Task: estimate the PBE+D3(BJ) result for a neutral Mo monovacancy (VMo) (next to 2 S and 4 Se) in MoSSe in Cm (24-atom cell).
Answer: average outward displacement of the defect's nearest neighbors -0.008 Å and largest displacement magnitude among host-lattice atoms 0.518 Å

Task: estimate the DFT (PBE) result for the (001) surface of Nb2W5 in C2/m (5.2 Å film).
Answer: vacuum work function 3.4 eV

Task: estimate the revPBE+D3(BJ) result for the (100) surface of CeO2 (cerium(IV) oxide) in I41/amd (8.5 Å film).
Answer: VBM depth below vacuum 5.1 eV
Measurements on CeO2 (Fm-3m) find an ionisation energy of 7.6 eV (film, (100) face, photoelectron spectroscopy).

Q: What does r2SCAN meta-GGA give for Pd incorporated on the Ni sublattice (PdNi) (site 1 of 3) in Co2PtNi3Si6 in Pm (16.7% Pd)?
A: The electronic density of states near the Fermi level (within about 0.4 eV) is 0.259 states/eV per atom.

Q: What does PBEsol+D3(BJ) give for Bi incorporated on the Si sublattice (BiSi) in Mg2GeSiN4 in Pc (1 in 4)?
A: The M_tot per cell is 1 μB and the largest on-site spin moment is 0.281 μB.

Task: estimate the r2SCAN meta-GGA result for YLu3Ni4Sb4 in P-43m.
Answer: directionally averaged hole effective mass (harmonic mean) 0.214 m_e, highest phonon frequency at q = 0 for the cell used in the calculation 215.2 1/cm and energy of mixing ΔE_mix (reference states: LuNiSb and YNiSb, both in space group F-43m) 2.512 meV atom⁻¹

Task: estimate the DFT (PBE) result for NiAgIn3 in P3m1.
Answer: lowest optical-branch frequency at the BZ center (negative for an imaginary mode) 66.55 1/cm

Task: estimate the DFT (PBE) result for Te incorporated on the Br sublattice (TeBr) in Li4Br3Cl in Pm-3m (1 in 12).
Answer: a 5.500 Å, average distance from the dopant site to its 6 nearest neighbors 2.893 Å and ΔV/V (per-atom volumes) 4.109 %

Q: What does DFT-LDA give for the (010) surface of TaNbO5 in P21/m (3.9 Å film) (remark: doubtful: it includes the strain energy of another functional's geometry)?
A: The γ_surf is 0.9 J m⁻².

Q: What does DFT (PBEsol) give for Pb2TeSe in P4/mmm?
A: The theoretical density is 8.318 g/cm3, the mean distance to the closest neighbouring atom is 3.140 Å, the average bond length from Se to its 6 closest atoms is 3.141 Å and the average bond length from Te to its 6 closest atoms is 3.141 Å.

Task: estimate the PET-OMAD-S (machine-learned potential) result for TaN in P-62m.
Answer: formation energy per atom -1.3 eV per atom
In experiments on TaN (phase not stated), the formation enthalpy is -252.3 kJ/mol (298 K).

Task: estimate the revPBE result for a neutral H interstitial in AgInCr2O8 in I-4 (24-atom cell) (remark: doubtful: the moment doesn't fit the electron count, so bands are partly filled on this k-mesh).
Answer: M_tot per cell 0.823 μB and largest on-site spin moment 0.534 μB